DFT results

Formula; Space group; Case; Theory; Remark; Result; expt.
trigonal Al2BPAs2; P3m1; at 6 GPa; DFT-r2SCAN; without LO-TO splitting; ω_max(Γ) 683 cm⁻¹; -
tetragonal YPdHgGe2; I-4m2; -; DFT-HSE06; -; "single-crystal elastic constant C33 154.3 GPa; single-crystal elastic constant C44 46.10 GPa; Poisson's ratio from the Hill-averaged bulk and shear moduli 0.329; polycrystalline longitudinal elastic wave velocity v_l 4.042 km s⁻¹; v_t (polycrystal) 2.039 km s⁻¹; Debye temperature (elastic) 252.2 K"; -
orthorhombic Pd3Sn; Pmmn; -; DFT-r2SCAN; -; lowest zone-center optical phonon frequency (negative if imaginary) 63.55 cm⁻¹; -
tetragonal calcium silicon nitride; I-42d; -; WC; -; electron effective mass 1.34 m0; -
monoclinic Y2BiSbTe6; Pm; -; DD-RSH-CAM+SOC; -; calculated lowest direct band-gap energy E_dir 0.511 eV; -
monoclinic AgGeTaO5; C2/c; -; r2SCAN+D3(BJ)-ATM; -; calculated band gap E_g 2.70 eV; -
SiO2; C2221; +4.5% uniaxial strain along [001], other dimensions held; DFT-r2SCAN; "doubtful: the cell's symmetry or starting geometry may have kept it from a lower structure; without LO-TO splitting"; ω_max(Γ) 1249 cm⁻¹; unstrained SiO2 (P42/mnm): highest zone-centre phonon = 966.2 cm⁻¹ (Raman)
NaSnH; Ama2; -; DFT-HSE06; without LO-TO splitting; ω_max(Γ) 1439 cm⁻¹; -